HfSnS<sub>3</sub>Se(110) surface (Imm2) (d<sub>slab</sub> = 15.6 Å) was studied in HSE12s, where its computed direct band gap equals 1.445 eV.

Within sX-LDA, ordered Hf<sub>0.5</sub>Zr<sub>0.5</sub>SSe (Cm) is found to have a computed direct band gap of 1.052 eV.

The (100) surface plane of RbHS (rubidium hydrosulfide) (Cmcm) (d<sub>slab</sub> = 7.3 Å) was studied in HSE, where its computed direct band gap equals 3.825 eV.

RbTlS(11-20) surface (P3m1) (d<sub>slab</sub> = 10.7 Å) was studied in HISS, where its computed direct band gap equals 2.456 eV.

In experiments on bulk TaNO (C2/m), the smallest direct gap is 2.59 eV (powder, optical). Within HSE, the (100) surface of TaNO (I41md) (7.8 Å film) is found to have a computed direct band gap of 3.162 eV.

Within GW (G0W0 from r²SCAN), the (010) surface plane of Sr<sub>2</sub>SiO<sub>4</sub> (strontium orthosilicate) (Fddd) (d<sub>slab</sub> = 7.6 Å) is found to have a computed direct band gap of 4.880 eV.

Ge2SeTe (R3m) was studied in HSE, where its computed direct band gap equals 0.942 eV.

Within MS-PBEl, the (100) surface plane of MgSO<sub>4</sub> (magnesium sulfate) (I-4) (d<sub>slab</sub> = 13.1 Å) is found to have a computed direct band gap of 5.592 eV.

Within DFT-LDA, an isolated sheet of MgSn<sub>3</sub>O<sub>4</sub> (C2/m) (2-layer stack) is found to have a computed direct band gap of 1.700 eV.

PbSnSTe (P2<sub>1</sub>/m) was studied in HSE, where its computed direct band gap equals 0.883 eV.

Within WC, a (010)-oriented film of SrSn<sub>2</sub>Se<sub>3</sub> (thickness: approx. 11 Å, indexing: ordered cell) is found to have a computed direct band gap of 0.854 eV.

CdZn<sub>2</sub>S<sub>2</sub>Se (R3m) was studied in GGA-PBEsol, where its computed direct band gap equals 0.676 eV.

The (110) surface of MgCd2Se3 (C2/m) (11.2 Å film) was studied in mTASK, where its computed direct band gap equals 2.065 eV.

Within HISS, ordered Mg<sub>0.2</sub>Hg<sub>0.4</sub>Zn<sub>0.4</sub>Te (R3m) is found to have a computed direct band gap of 1.350 eV and a m<sub>h</sub>* (harmonic average over directions) of 0.213 m_e.

Cu<sub>2</sub>SiTe<sub>3</sub> (Fdd2) was studied in GGA-PBEsol (remark: doubtful: the gap is so narrow that the bands may be crossed or inverted), where its computed direct band gap equals 0.053 eV.

In experiments on bulk WS2 (P63/mmc), the smallest direct gap is 1.97 eV (spectroscopic ellipsometry). Within r²SCAN+D3(BJ), an isolated sheet of 2H-tungsten disulfide (4-layer stack) is found to have a computed direct band gap of 1.912 eV.

ordered Mg<sub>0.5</sub>Cd<sub>0.5</sub>S<sub>0.75</sub>Se<sub>0.25</sub>(010) surface (Cm) (d<sub>slab</sub> = 6.2 Å) was studied in r²SCAN, where its computed direct band gap equals 2.852 eV.

Tl<sub>3</sub>In<sub>2</sub>I<sub>5</sub>(100) surface (C2/m) (d<sub>slab</sub> = 14.0 Å) was studied in MS-B86bl (remark: doubtful: the cells may differ in a second way, such as a distortion that only some of them made, so their differences needn't come from the stated change), where its computed direct band gap equals 2.402 eV.

alpha-cristobalite beryllium fluoride(001) surface (d<sub>slab</sub> = 9.9 Å) was studied in HSE12, where its computed direct band gap equals 9.612 eV.

Within GLLB-SC, anticotunnite lithium oxide is found to have a computed direct band gap of 9.578 eV.

Within HSE, CsTl<sub>2</sub>NbTe<sub>4</sub>(100) surface (I-42m) (d<sub>slab</sub> = 20.5 Å) is found to have a computed direct band gap of 1.861 eV.

Within HSE, ordered In<sub>0.75</sub>Al<sub>0.25</sub>Sb(11-20) surface (P3m1) (d<sub>slab</sub> = 9.1 Å) is found to have a computed direct band gap of 1.773 eV.

Within evGW0@r²SCAN, In<sub>2</sub>PBi(110) surface (I-42d) (d<sub>slab</sub> = 6.7 Å) is found to have a computed direct band gap of 1.455 eV.

Rb<sub>2</sub>HOBr(010) surface (P2<sub>1</sub>/m) (d<sub>slab</sub> = 11.0 Å) was studied in HSE, where its computed direct band gap equals 4.319 eV.